## Ta (Im-3m), (110) facet, 9.3 Å film
r²SCAN results
surface energy σ: 2.5 J m⁻²
lab value: Ta (bcc, Im-3m): mean surface energy 2.9 J/m² (value for 0 K)

## NbTiC₂ (P4/mmm)
PET-MAD-S 1.6 (machine-learned potential) results
atomic volume: 11 Å3/atom

## B₂NP (R3m), (11-20) facet, 8.7 Å film
LAK results
remark: doubtful: it includes the strain energy of another functional's geometry
surface energy σ: 0.4 J m⁻²

## KCd4P3 (R-3m), under -3% of biaxial strain in the (0001) plane
PBE+D3(BJ) results
computed HOMO-LUMO energy gap ΔE_HL: 0.116 eV

## β-Sn₃N₄
PBEsol+D3(BJ) results
remark: doubtful: it includes the strain energy of another functional's geometry
ΔE_f: 0.1 eV/atom

## Al₂Ga₃As₅ (Imm2), (100) facet, 8.1 Å film
HSE06@PBE results
VBM depth below vacuum: 5.5 eV

## Ga2Te5 (I4/m), (100) surface, 11.8 Å film
HSE06@PBE results
computed direct gap E_g,dir: 1.783 eV
lab value: Ga2Te5 (I4/m): smallest direct gap 1.36 eV (film, optical absorption corrected for scattering)

## MgSbS₃, two-dimensional crystal
PBE results
computed VBM–CBM gap: 1.5 eV

## cubic LuH₂, (110) facet, 7.0 Å film
r²SCAN results
remark: doubtful: it includes the strain energy of another functional's geometry
surface energy σ: 1.4 J m⁻²

## zinc-blende FeN, (110) facet, 9.0 Å film
PBE results
remark: doubtful
N(E) within ~0.2 eV of E_F: 0.677 states/eV per atom

## ZnHgMgTe₃ (P3m1), (11-20) facet, 9.0 Å film
PBE results
surface energy σ: 0.3 J m⁻²

## CoRh (R-3m), (10-10) facet, 4.6 Å film
PBE results
surface energy σ: 2.1 J m⁻²

## EuPd2Si2 (I4/mmm), (100) surface, 4.2 Å film
PW91 results
remark: doubtful
N(E) within ~0.2 eV of E_F: 0.748 states/eV per atom
spin polarisation of the electronic states near the Fermi level: -1.79 %

## Al₄YLa₃O₁₂ (Im-3m)
LDA results
average electron effective mass: 0.53 m_e

## SiO₂ (Pna2₁)
PBEsol results
a-axis length: 5.091 Å
lattice parameter b: 7.042 Å
lattice constant c: 5.040 Å
crystallographic density D_x: 2.209 g/cm^3
mean distance to the closest neighbouring atom: 1.619 Å
shortest nearest-neighbor distance: 1.618 Å
lab value: SiO2 (amorphous, fused quartz fiber): density 2.2 g/cm³

## Au₂S (Pn-3m), neutral gold-on-sulfur antisite (Au_S), 24-atom cell
PBE results
remark: doubtful: the k-mesh, or the interpolation on it, may be too coarse
cell spin magnetic moment: 1 μ_B
max. atomic spin moment m_s: 0.106 μ_B